- MoO3 [P4/ncc, No. 130]: rev-vdW-DF2 volume 13.5 Å³ per atom; vs experiment: MoO3 (Pnma): volume 12.68 Å³/atom (diffraction)
- CaBaS4 [P2/c, No. 13]: r2SCAN+rVV10 volume 26.1 Å³ per atom
- NiB [I41/amd, No. 141]: r2SCAN-L calculated band gap 0.00 eV; vs experiment: NiB (Cmcm): band gap 0 eV (metallic, no gap)
- Sr2CN2F2 [P-3m1]: WC volume 16.6 Å³ per atom
- Al2Ga2N3P [P3m1, No. 156], at the lattice parameters of In2Al2N3P: r²SCAN lowest optical phonon at the zone centre (negative if imaginary) 85.42 cm⁻¹
- GaAuNi2 [P4/mmm, No. 123], (001) in-plane biaxial strain of -1.2%: GGA-PBEsol calculated band gap 0.00 eV
- Al3GaPAs3 [P3m1, No. 156]: r²SCAN formation energy -0.60 eV per atom
- Cd2YSbO6 [R3]: GGA-PBEsol volume 13.1 Å³ per atom
- Li3PTeSe3 [Cm, No. 8]: HSE density 3.527 g/cm³, mean distance to the nearest neighbour 2.367 Å, lattice constant a 8.585 Å, lattice constant b 8.552 Å, lattice constant c 6.749 Å, β of the conventional cell 127.7 °
- AlCuPt2 [I4/mmm, No. 139]: GGA-PBEsol longitudinal speed of sound in a polycrystal 4.757 km/s, transverse speed of sound in a polycrystal 2.369 km/s, elastic Debye temperature 331.4 K
- Mg4STe3 [R3m, No. 160]: GGA-PBEsol formation energy -0.93 eV per atom
- AlRh2Mn [Fm-3m, No. 225]: PET-OMat-S (machine-learned potential) formation energy -0.69 eV per atom